According to PBE+SOC, In2Ag3Sn2 (space group C2/m) (+0.75% shear strain between [100] and [010]) has a density of electronic states g(E) within roughly 0.2 eV on either side of the Fermi level of 0.339 states/eV per atom, a strain energy per atom of 0.010 meV/atom and a stress in shear of 0.041 GPa.
At the Stillinger-Weber (force field) level, Cd3ZnTe2Se2 (space group Amm2) shows a cell volume per atom of 29 A^3/atom.
At the GFN1-xTB (tight binding) level, In3Al3P5As (space group P3m1) (remark: without LO-TO splitting) shows a maximum zone-center phonon frequency (no LO-TO splitting) of 391 cm⁻¹.
According to SevenNet-0 (machine-learned potential), the sodium lithium niobium sulfide NaLiNb2S6 (space group R32) has a cell volume per atom of 21 A^3/atom.
According to rev-vdW-DF2, the barium tin oxide BaSnO2 (space group P4/nmm) has a theoretical E_g^dir of 2.316 eV.
At the MACE-MPA-0 (machine-learned potential) level, NaLiCu2O4 (space group P-1) shows a Hill-averaged shear modulus G_H of 36.05 GPa, a modulus of elasticity (Hill average) of 92.06 GPa, a ν_H of 0.277, a longitudinal wave speed c_L in a polycrystal of 5.311 km s⁻¹, a polycrystalline transverse sound velocity of 2.951 km s⁻¹ and a Debye temperature (elastic) of 438.9 K.
As measured, MnFeAs (P-62m) has a volume of 13.38 Å³/atom (diffraction). At the PET-OMat-S (machine-learned potential) level, MnFeAs (space group P-62m) shows a cell volume per atom of 13 A^3/atom.
Experimentally, Ni4B3 (C2/c) has a = 6.428, b = 4.88, c = 7.819 Å (crystal structure refinement, on the paper's own axes) and a density of 7.43 g/cm³ (monoclinic, theoretical density). At the DFT (PBEsol) level, m-Ni4B3 shows an a-axis lattice constant of 6.310 Å, a length of lattice vector b of 4.828 Å, a length of lattice vector c of 7.766 Å, a crystallographic density D_x of 7.665 g/cm³, a mean distance to the closest neighbouring atom of 1.970 Å and a β angle of the conventional unit cell of 101.9 °.